| crystal | space group | case | method | remark | result | experiment |
|---|---|---|---|---|---|---|
| Ge6Si5C | P3m1, #156 | - | PET-MAD-S 1.6 (machine-learned potential) | - | frequency of the lowest Γ-point optical mode (negative values denote imaginary frequencies) 49.40 cm^-1 | - |
| Ti2Pt2SiGe | P-4m2 | - | PBEsol | - | incompressibility 173 GPa | - |
| HgS | F-43m, #216 | in the unit cell of HgSe | PET-MAD-S 1.6 (machine-learned potential) | without LO-TO splitting | highest-frequency Γ mode without LO–TO splitting 87 cm^-1 | HgS (F-43m): highest zone-centre phonon 177 cm⁻¹ (film, optical spectra) |
| PdNi | Pmmn, #59 | collinear AFM, moments changing sign from one (110) plane to the next | r2SCAN | doubtful: it includes the strain energy of another functional's geometry | energy with respect to the ferromagnetically initialized state 90.92 meV per Ni atom | - |
| ScInN2 | R-3m, #166 | under biaxial strain of +2% in the (10-10) plane | LDA | - | calculated lowest direct band-gap energy E_dir 2.218 eV | - |
| PtGe2 | Pnnm, #58 | - | PBE | - | maximum first-shell Ge–neighbour separation r_max 2.568 Å | - |
| TiSnSi2O8 | Immm, #71 | - | PBE | - | electron effective mass 1.65 m_0 | - |
| ZrS2 | Pca21 | -1.5% uniaxial strain along [100] | HSE06@PBE | - | calculated band-gap energy 1.90 eV | unstrained ZrS2 (P-3m1): band gap 1.7 eV |
| Cu2TlSe2 | I4/mmm, #139 | under biaxial strain of -2.4% in the (100) plane | PBEsol | - | average volume per atom 19.7 Å3/atom | - |
| cubic LaAlO3 | Pm-3m | -3% uniaxial strain along [111] | LDA | - | total energy per atom referenced to zero strain 12.69 meV per atom; stress along the uniaxial loading direction (positive for tension) -13.04 GPa | - |
| Fe2PtNi | Pmmm, #47 | - | PET-OMat-S (machine-learned potential) | - | Voigt–Reuss–Hill shear modulus 84.34 GPa; aggregate Young's modulus Y (VRH) 218.4 GPa; Poisson's ratio from the Hill-averaged bulk and shear moduli 0.295; polycrystalline P-wave velocity 4.918 km/s; aggregate shear-wave velocity VS 2.653 km/s; Debye characteristic temperature from elastic data 378.3 K | - |
| KNaBi2Hf4O12 | Pmm2, #25 | (100) biaxial strain, ε∥ = +1%, ε⊥ = 0 | PBEsol | - | calculated lowest direct band-gap energy E_dir 3.470 eV | - |
| C14 TiCr2 | - | - | r2SCAN | - | crystal density 6.347 g/cm³; avg. NN distance rNN 2.519 Å; lattice constant a 4.855 Å; unit-cell edge length c 7.785 Å; mean Ti-site bond distance (CN = 16) 2.859 Å | a = 4.932, c = 7.961 Å (MgZn2 type (C14), high-temperature phase) |
| Mg2Cd | Fm-3m | - | PET-OMAD-S (machine-learned potential) | without LO-TO splitting | highest-frequency Γ mode without LO–TO splitting 189 cm^-1 | - |
| La2ZnZrO6 | R-3, #148 | - | MACE-MPA-0 (machine-learned potential) | - | frequency of the lowest Γ-point optical mode (negative values denote imaginary frequencies) -66.45 cm^-1 | - |
| wurtzite InAs | P63mc | - | PBE | without LO-TO splitting | highest-frequency Γ mode without LO–TO splitting 203 cm^-1 | InAs (P63mc): highest zone-centre phonon 217.2 cm⁻¹ (nanostructure, 78 K, Raman scattering) |